DFT results

potassium tetracyanozincate [Fd3̄m]
functional: LAK
a-axis length: 12.426 Å
lab value: a = 12.54 Å (spinel)

Na₂ZnGe₂S₆ [Cc]
functional: DFT-PBE
remark: it relaxed far from the starting structure
a-axis length: 7.461 Å
b-axis lattice constant: 12.584 Å
cell parameter along the c axis: 11.817 Å
unit-cell angle β: 103.22 °

orthorhombic neodymium gallate
functional: MS2
a-axis length: 5.516 Å
b-axis lattice constant: 7.723 Å
cell parameter along the c axis: 5.413 Å
lab value: a = 3.851 Å (perovskite, pseudocubic one-formula cell, on the paper's own axes)

Fe3Si [Fm-3m]
functional: AM05
a-axis length: 5.522 Å
lab value: a = 5.64 Å

KAg2SbS4 [I-42m]
functional: DFT-r2SCAN
a-axis length: 6.857 Å
cell parameter along the c axis: 8.640 Å
lab value: a = 6.886, c = 8.438 Å (diffraction)

rock-salt lanthanum nitride
functional: HSEsol
a-axis length: 5.254 Å
lab value: a = 5.3 Å (NaCl type)

columbite-type nickel niobate
functional: BLYP
a-axis length: 14.255 Å
b-axis lattice constant: 5.823 Å
cell parameter along the c axis: 5.112 Å
lab value: a = 14.022, b = 5.675, c = 5.015 Å (diffraction, on the paper's own axes)

thallium lead iodide [Cmcm]
functional: r²SCAN+D4
a-axis length: 4.648 Å
b-axis lattice constant: 15.118 Å
cell parameter along the c axis: 11.897 Å
lab value: a = 4.625, b = 14.885, c = 11.857 Å (diffraction, on the paper's own axes)

spinel cadmium chromite
functional: PBE0
a-axis length: 8.597 Å
lab value: a = 8.6 Å (H1_1 (spinel type), diffraction)

L12 FePd₃
functional: DFT-r2SCAN
a-axis length: 3.862 Å
lab value: a = 3.849 Å

double perovskite Sr₂CaWO₆ [P2₁/c]
functional: DFT-HSE06
a-axis length: 5.751 Å
b-axis lattice constant: 5.879 Å
cell parameter along the c axis: 10.018 Å
unit-cell angle β: 125.20 °
lab value: a = 5.77, b = 5.854 Å (powder X-ray diffraction, on the paper's own axes)

rock-salt lanthanum monoselenide
functional: DFT-PBE
a-axis length: 6.106 Å
lab value: a = 6.067 Å (NaCl type (B1), powder, synchrotron x-ray diffraction)

defect chalcopyrite cadmium indium telluride
functional: SCAN
a-axis length: 6.326 Å
cell parameter along the c axis: 12.540 Å
lab value: a = 6.2 Å

Re2Al [I4/mmm]
functional: DFT-PBEsol
a-axis length: 2.972 Å
cell parameter along the c axis: 9.577 Å
lab value: a = 2.98, c = 9.58 Å (powder)

zincochromite (zinc chromite)
functional: PBE0
a-axis length: 8.319 Å
lab value: a = 8.33 Å (H1_1 (spinel type), diffraction)

B1 zirconium carbide
functional: OFR2
a-axis length: 4.700 Å
lab value: a = 4.688 Å

body-centered cubic rubidium
functional: MS2
a-axis length: 5.640 Å
lab value: a = 5.63 Å (bcc)

gray arsenic
functional: HSEsol
remark: it relaxed far from the starting structure
a-axis length: 3.544 Å
cell parameter along the c axis: 14.959 Å
lab value: a = 3.76, c = 10.55 Å (α (A7), hexagonal axes)

lanthanum copper oxytelluride [P4/nmm]
functional: HSEsol
a-axis length: 4.138 Å
cell parameter along the c axis: 9.267 Å
lab value: a = 4.181, c = 9.344 Å

ZnAs2 [P21/c]
functional: optB88-vdW
a-axis length: 9.363 Å
b-axis lattice constant: 7.765 Å
cell parameter along the c axis: 8.119 Å
unit-cell angle β: 102.53 °
lab value: a = 9.287, b = 7.691, c = 8.01 Å (X-ray diffraction, on the paper's own axes)

rhodium(III) sulfide [Pbcn]
functional: DFT-PBE
a-axis length: 8.539 Å
b-axis lattice constant: 6.037 Å
cell parameter along the c axis: 6.183 Å
lab value: a = 8.462, b = 5.985, c = 6.138 Å (diffraction, on the paper's own axes)

yuanjiangite (AuSn)
functional: r²SCAN+D4
a-axis length: 4.336 Å
cell parameter along the c axis: 5.584 Å
lab value: a = 4.32, c = 5.53 Å (NiAs type)

SeCl4 [C2/c]
functional: BLYP
remark: it relaxed far from the starting structure
a-axis length: 26.957 Å
b-axis lattice constant: 15.758 Å
cell parameter along the c axis: 25.378 Å
unit-cell angle β: 119.41 °

Cs2KMnF6 [Fm-3m]
functional: optB88-vdW
a-axis length: 9.037 Å
lab value: a = 9.067 Å (single crystal, single-crystal X-ray diffraction)